DFT results

## ScLu$_4$LiS$_8$ (F$\bar{4}$3m), same cell size and shape as LiLu$_4$AlS$_8$
optB88-vdW results
directional harmonic mean hole mass ⟨1/m$_h$*⟩⁻¹: 0.669 m0

## AlGaMgO$_4$ (Imma), ε_[100] = -1.6%, uniaxial
DFT-PBEsol results
remark: doubtful
directional harmonic mean hole mass ⟨1/m$_h$*⟩⁻¹: 1.652 m0

## NiFe$_3$C (Pm$\bar{3}$m)
DFT (LDA) results
ΔE$_f$: 0.07 eV/atom

## murashkoite (iron(III) phosphide), applied [010]–[001] shear of +3.38%
DFT-PBE results
computed band gap E$_g$: 0.00 eV

## Mo$_3$WSe$_2$Te$_6$ (P3m1), ε_[0001] = +0.75%, uniaxial
rVV10 results
energy difference ΔE with respect to the unstrained lattice: 0.202 meV atom⁻¹
uniaxial stress (+ tensile, − compressive): 0.343 GPa

## NiCr2O4 (Fd-3m), +1.5% biaxial strain in the (001) plane
DFT-r2SCAN results
electronic DOS in a window of about ±0.4 eV centered on the Fermi energy: 0.355 states/eV per atom
near-E$_F$ spin polarization: 100 %
maximum site-projected spin moment: 2.839 μB
energy difference ΔE with respect to the unstrained lattice: -8.228 meV atom⁻¹
average in-plane stress (σ$_{xx}$ + σ$_{yy}$)/2 (tensile > 0): 0.377 GPa
observed: unstrained NiCr2O4 (Fddd): ordered moment = 1.83 μB (for Ni, 2 K, neutron powder diffraction)

## HgCd$_2$S$_3$ (Imm2), (001) biaxial strain, ε$_∥$ = -2.25%, ε$_⊥$ = 0
DFT-PBEsol results
⟨d$_{NN}$⟩: 2.487 Å
shortest Cd–X distance (X in the first shell): 2.483 Å
longest center-to-vertex distance in the Cd coordination polyhedron: 2.485 Å

## Bi$_2$GaTl (P4/mmm)
DFT-PBE results
ΔE$_f$: 0.07 eV/atom

## tantalum(IV) selenide, free-standing 2D crystal, same cell size and shape as TaS$_2$
DFT-PBEsol results
⟨d$_{NN}$⟩: 2.570 Å
vertical height h between the lowest and highest atoms: 3.414 Å
mean distance between the selenium site and the 3 closest atoms: 2.570 Å

## In$_2$Sb$_2$SeTe$_5$ (Pm)
MACE-MPA-0 (machine-learned potential) results
remark: doubtful: it includes the strain energy of another functional's geometry
ΔE$_f$: -0.24 eV/atom

## TiNi3GeSi3 (Pm)
PET-OMat-S (machine-learned potential) results
remark: doubtful: it relaxed to a cell whose proportions differ from the given one's by over 8%; without LO-TO splitting
maximum zone-center phonon frequency (no LO-TO splitting): 386 cm^-1

## Ge$_2$Bi$_2$Te$_5$ (Cm)
DFT-PBEsol results
computed band gap E$_g$: 0.18 eV